Calculated properties

We ran HSE06 hybrid DFT on a chalcopyrite silver aluminum sulfide(1 1 0) slab in I-42d (9.9-Å-thick slab) and found that its VBM depth below vacuum is 6.8 eV.
When a Ge5C(1 0 0) slab in Imm2 (7.6-Å-thick slab) is calculated with DFT (PBE), the average nearest-neighbor distance is 2.137 Å, the geometric slab thickness excluding atomic radii is 6.482 Å and the smallest interatomic separation is 1.908 Å.
We ran PET-OMat-S (machine-learned potential) on PbCdHgSn2S5 in I4mm and found that its Γ-point frequency of the computational cell's topmost phonon branch is 247.9 cm⁻¹.
When a Ge-for-Si substitution (GeSi) in CaCu2Si2 in I4/mmm (Ge doping level: 10%) is calculated with DFT (PBE), the near-Fermi-level density of states (DOS, window half-width ≈ 0.4 eV) is 0.317 states/eV per atom.
Experiment gives CuNbO3 (C2/m) a volume of 13.54 Å³/atom (diffraction). When CuNbO3 in R-3c is calculated with MACE-MPA-0 (machine-learned potential), the volume per atom is 12 Å³ per atom.
When WHf2TiO8 in C222 is calculated with r2SCAN meta-GGA, the near-Fermi-level density of states (DOS, window half-width ≈ 0.4 eV) is 0.299 states/eV per atom, the spin polarisation in the vicinity of the Fermi level is 82.71 % and the maximum spin magnetic moment on a single atom is 1.367 μ_B.
When a 2D slab of Ge3Si3P4As2 in Cm (1L) is calculated with HSE06@PBE (remark: doubtful), the VBM depth below vacuum is 5.8 eV.
When a 2D slab of niobium diselenide in P6_3/mmc (1L) is calculated with DFT-LDA, the near-Fermi-level density of states (DOS, window half-width ≈ 0.2 eV) is 0.893 states/eV per atom.
We ran DFT (PBE) on a HfTiSi2(1 0 0) slab in Pmn2_1 (3.7-Å-thick slab) (remark: doubtful: it includes the strain energy of another functional's geometry) and found that its γ_surf is 1.9 J m⁻².
We ran r2SCAN+D3(BJ) on TeSe2 in C2 and found that its alloy formation energy referenced to the P3121 phases of selenium and tellurium is -14.02 meV atom⁻¹.
When a Bi-for-S substitution (BiS) (next to 3 Nb) in NbWS4 in P-6m2 (substitution level 1/16) is calculated with PBE+D3(BJ), the unit cell dimension a is 3.188 Å, the lattice parameter c is 12.61 Å, the mean dopant-site bond length (CN = 3) is 3.029 Å and the relative variation of the volume per atom is 2.873 %.
We ran PBE0@PBE on a 2D slab of Bi2InSbTe6 (remark: doubtful) and found that its VBM depth below vacuum is 5.7 eV.
When SiGeO4 in C2221 is calculated with HSE06 hybrid DFT, the calculated band gap E_g is 6.2 eV.
We ran DFT-LDA on a 2D slab of AlScO3 in P3m1 (1L) (remark: doubtful) and found that its VBM depth below vacuum is 9.1 eV.
When AlGa5N6 in P31m is calculated with PBE0@PBE, the calculated band gap E_g is 4.0 eV.
When a bismuth oxyselenide(1 0 1) slab in I4/mmm (11.1-Å-thick slab) is calculated with DFT (PBEsol), the calculated band gap E_g is 1.3 eV.
When a rutile germanium dioxide(1 0 0) slab (6.6-Å-thick slab) is calculated with PBEsol+D3(BJ) (remark: doubtful: it includes the strain energy of another functional's geometry), the γ_surf is 1.5 J m⁻².
We ran DFT (PBEsol) on PtIrSi2 in Pmn2_1 and found that its near-Fermi-level density of states (DOS, window half-width ≈ 0.4 eV) is 0.149 states/eV per atom.
We ran r2SCAN+D3(BJ)-ATM on Al3AsP2 in Cmc21 and found that its calculated band gap E_g is 2.2 eV.
We ran r2SCAN meta-GGA on a Ga5N2P2As(11-20) slab in R3m (3.6-Å-thick slab) (remark: doubtful: it includes the strain energy of another functional's geometry) and found that its γ_surf is 0.3 J m⁻².
When the (001) surface of tetragonal WSi2 in I4/mmm (15.6 Å film) is calculated with DFT (PBEsol), the γ_surf is 2.8 J m⁻².
We ran r2SCAN+rVV10 on a tetragonal gadolinium dicarbide(1 1 0) slab (7.8-Å-thick slab) (remark: not the ground state; doubtful: it includes the strain energy of another functional's geometry) and found that its γ_surf is 0.9 J m⁻².
When a P-for-Se substitution (P_Se) in WVS2Se2 in P-6m2 (substitution level 1/8) is calculated with PET-OMat-S (machine-learned potential) (remark: doubtful: it includes the strain energy of another functional's geometry), the substitutional energy is 1.2 eV.
We ran DFT (PBE) on GaScAl2N4 in Pm and found that its calculated band gap E_g is 2.9 eV.
We ran MS2 on a PbGeSSe(0 1 0) slab in Pmn2_1 (11.5-Å-thick slab) and found that its VBM depth below vacuum is 3.6 eV.
When a NbRuSb half-Heusler(1 1 0) slab (10.9-Å-thick slab) is calculated with SCAN, the calculated band gap E_g is 0.0 eV.
We ran HSE06 hybrid DFT on an Al3NP2(11-20) slab in P3m1 (7.2-Å-thick slab) and found that its conduction band minimum below the vacuum level is 3.7 eV.
When a 2D slab of SnSSe in P3m1 (1L) is calculated with PBE+D3(BJ), the average nearest-neighbor distance is 2.638 Å, the z_max − z_min of the atomic positions is 3.083 Å and the unit cell dimension a is 3.739 Å.
We ran PET-OMat-S (machine-learned potential) on a LiNiSSe(11-20) slab in P3m1 (5.2-Å-thick slab) and found that its γ_surf is 0.6 J m⁻².
Experimentally, bulk HgSe (F-43m) has a band gap of 0.0 eV (zero-gap material). When the (1 1 0) facet of tiemannite (mercury selenide) (20.0-Å-thick slab) is calculated with HSE06 hybrid DFT, the calculated minimum direct band gap is 0.507 eV.
When Ga substituting for Si (site 2 of 7) in Ge3Si7 in Cm (1 in 21) is calculated with GFN1-xTB (tight binding), the calculated HOMO-LUMO energy gap ΔE_HL is 0.000 eV.
When Mo2AsP in Pmc2_1 is calculated with PET-OMat-S (machine-learned potential), the bulk modulus B is 174 GPa.